DFT results

PET-OMat-S (machine-learned potential) gives Ir$_{6}$Cu$_{3}$AlIn$_{2}$ (C2/m, no. 12) (remark: without LO-TO splitting) a highest phonon wavenumber at q = 0 (without LO–TO splitting) of 329 cm^-1.
rVV10 predicts that FePt$_{5}$Zn$_{4}$ (P4/mmm, no. 123) has a density of electronic states g(E) within roughly 0.2 eV on either side of the Fermi level of 0.400 states/eV per atom, a DOS spin polarization near E$_{F}$ of -35.30 %, a Voigt–Reuss–Hill shear modulus of 62.73 GPa, a Hill-averaged Young's modulus of 167.7 GPa, an elastic tensor component C$_{11}$ of 282.9 GPa and an elastic tensor component C$_{12}$ of 94.50 GPa.
DFT (PBEsol) gives MnSnGe (I4mm, no. 107) (spins up-down-up-down) a maximum site-projected spin moment of 2.432 μ_B.
r2SCAN+rVV10 gives GeH4 (P212121) a calculated minimum direct energy gap of 6.356 eV.
HSE06 hybrid DFT predicts that SrPdIn (Pnma, no. 62) has a calculated band-gap energy of 0.00 eV.
HSE06 hybrid DFT predicts that cubic sodium niobium oxide (at 8 GPa) has a calculated minimum direct energy gap of 3.941 eV. In the lab, NaNbO3 (Pbcm) at ambient pressure shows a smallest direct gap of 4.45 eV (295 K, spectroscopic ellipsometry).
DFT (PBEsol) predicts that Ga2Al8P4Sb5As (C2) (+1% biaxial strain in the (001) plane) has a calculated minimum direct energy gap of 0.613 eV.
DFT-LDA predicts that TaW5Mo4 (P4/mmm) (+3% biaxial strain in the (001) plane, other dimensions held) (remark: doubtful) has a density of electronic states g(E) within roughly 0.2 eV on either side of the Fermi level of 0.581 states/eV per atom.